Simulation summary

TiW8 [No. 139], (110) slab, 20.1 Å thick; DFT (r2SCAN); surface energy 3.45 J/m2
Sr6AgCu [No. 163], Ag-site Pt (Pt(Ag)), 1 out of 4; optB88-vdW; density of states within about 0.4 eV of the Fermi level 0.814 states/eV per atom
YNi2Al2 [I4/mmm], (100) surface, 3.9 Å film; r2SCAN+rVV10; density of states within about 0.2 eV of the Fermi level 1.011 states/eV per atom
wolframite-type magnesium molybdate; DFT (PBEsol); lowest optical phonon at the zone centre (negative if imaginary) 109.7 cm⁻¹
BeZnSe2 [Pmc21]; hybrid DFT (HSE06); theoretical smallest direct gap 3.415 eV
MoSi2-type Au2Al [I4/mmm], Zn substituting for Al, 1 in 16; DFT (r2SCAN); substitution energy 0.52 eV
InGa2P2Sb [No. 44], (010) slab, 6.2 Å thick; PET-MAD-S 1.6+D3(BJ) (machine-learned potential); surface energy 0.83 J/m2
rock salt neptunium monotelluride, Te-site Br (Br(Te)), 1 out of 16; DFT-LDA; density of states within about 0.4 eV of the Fermi level 3.587 states/eV per atom; spin polarisation near the Fermi level 85.64 %; net spin moment of the cell 70.72 μB; largest spin moment on one atom 3.854 μB
CaCuW2O8 [No. 2], neutral interstitial H (H(i)), 36-site supercell; hybrid DFT (HSE06); theoretical gap between filled and empty levels 0.534 eV; net spin moment of the cell 2 μB; largest spin moment on one atom 0.752 μB
ordered GaTe0.5Se0.25S0.25, neutral Ga monovacancy (V(Ga)) (site 5 of 8) in a sheet, 32-site supercell; hybrid DFT (HSE06); theoretical widest gap near the Fermi level 1.681 eV; theoretical gap between filled and empty levels 0.222 eV; net spin moment of the cell 1 μB; largest spin moment on one atom 0.361 μB
ferroelectric LiNbO3 [R3c]; DFT (r2SCAN); lattice constant a 5.137 Å; lattice constant c 13.89 Å [measured: a = 5.148, c = 13.863 Å (hexagonal axes)]
Mg2YIn3 [No. 65]; DFT (r2SCAN); formation energy -0.38 eV/atom
PdAgTl2Cl6 [No. 225], neutral Ag monovacancy (V(Ag)), 40-site supercell; DFT-LDA (remark: doubtful); density of states within about 0.4 eV of the Fermi level 0.207 states/eV per atom
Mn4AuC2As [P-6m2], Fe substituting for Mn (site 1 of 2), 1 in 16; DFT (PBEsol); density of states within about 0.4 eV of the Fermi level 0.575 states/eV per atom; spin polarisation near the Fermi level -26.72 %; net spin moment of the cell 31.41 μB; largest spin moment on one atom 2.227 μB
Sr3Ca3SnSi2 [No. 190]; DFT (r2SCAN); formation energy -0.58 eV/atom
WPd3 [I4/mmm], Li substituting for Pd (site 2 of 2), 16.7% Li; DFT (r2SCAN); density of states within about 0.4 eV of the Fermi level 0.690 states/eV per atom
BaCuGa2 [No. 63]; PET-MAD-S 1.6 (machine-learned potential); volume 22.8 Å³/atom
Ti4IrCu [No. 123], (110) slab, 4.2 Å thick; MGGAC; density of states within about 0.2 eV of the Fermi level 1.249 states/eV per atom
La2SbTe3 [P4/nmm]; DFT (r2SCAN) (remark: doubtful); density of states within about 0.4 eV of the Fermi level 0.206 states/eV per atom
ZrNbV4 [No. 216], Zr-site Ti (Ti(Zr)), 1 out of 4; PET-MAD-S 1.6 (machine-learned potential); substitution energy -0.12 eV
Ba2Cu2Cd2S5 [No. 12], (100) slab, 13.2 Å thick; hybrid DFT (HSE06); theoretical band gap 2.23 eV [measured: bulk Ba2Cu2Cd2S5 (C2/m): band gap 2.21 eV (UV-vis diffuse reflectance)]
NiCuTe [No. 129], (001) slab, 5.8 Å thick; PBEsol+DMFT; theoretical band gap 0.00 eV
SnGe3Pb3C3 [No. 160]; hybrid DFT (HSE06) (remark: doubtful: it includes the strain energy of another functional's geometry); formation energy 1.19 eV/atom
Co2HfSi2 [No. 139], Co-site Sb (Sb(Co)), 1 out of 10; DFT (PBEsol); density of states within about 0.4 eV of the Fermi level 0.566 states/eV per atom
Fe4Zn3, slab model of the (001) surface, ~10 Å slab cut parallel to {100} of the cubic parent structure, with In occupying the outermost Zn sites; PBEsol+DMFT; theoretical band gap 0.00 eV
TiNbCo6 [No. 187], neutral Nb antisite on the Co site (Nb(Co)) (site 1 of 2), 24-site supercell; DFT (PBEsol) (remark: doubtful: the average over energy may be far from the value at the Fermi level itself, and can even change the other way); density of states within about 0.4 eV of the Fermi level 1.091 states/eV per atom
In4Te3S [Pm]; DFT (PBEsol); mean distance from S to its 3 nearest neighbours 2.615 Å; mean distance from Te to its 3 nearest neighbours 2.945 Å
CrGeO4 [No. 109], (110) slab, 8.8 Å thick; DFT (r2SCAN); mean distance to the nearest neighbour 1.826 Å; distance between the film's outermost nuclei 8.502 Å; shortest distance between two atoms 1.747 Å
Sr3Zn2Al7 [No. 12]; DFT (PBEsol); density of states within about 0.4 eV of the Fermi level 0.372 states/eV per atom
Sr4Ti2MoRuO12 [No. 139]; DFT (r2SCAN); formation energy -2.94 eV/atom
VMnS4 [P-1]; hybrid DFT (HSE06); magnetic moment 0.67 μB/atom
Mg2Rh3Si [Cmmm]; DFT (PBEsol); formation energy -0.73 eV/atom